Experimentally, unstrained Mg2SiO4 (Pnma) has a volume of 10.36 Å³/atom (295 K, diffraction). We ran MS0 on Mg2SiO4 in Cmc21 (-1.2% (001) biaxial strain) and found that its average volume per atom is 9 Å3/atom.
We ran evGW@r2SCAN on CsKH2S2 in Pm (ε_biax = +2% in the (100) plane, all other strains zero) and found that its computed E_gap is 6.3 eV.
We ran HSE06 on PbSc2SnO6 in R3 and found that its computed E_gap is 3.6 eV.
When Ti3Pt3PbSi2 in Imm2 is calculated with PBEsol, the compression modulus is 161 GPa.
We ran r²SCAN on SnTi2O in Cmmm and found that its average volume per atom is 16 Å3/atom.
Measurements on unstrained ZnS (phase not stated) find a static permittivity of 8.7. We ran r²SCAN on 15R-ZnS (ε_[11-20] = +2.4%, uniaxial) and found that its static dielectric constant is 9.
When Be2AgGaSe4 in I-42m is calculated with revTPSS, the average volume per atom is 21 Å3/atom.
When CsIrSe2 in R-3m (cell parameters taken from CsIrS2) is calculated with MGGAC, the computed E_gap is 1.9 eV.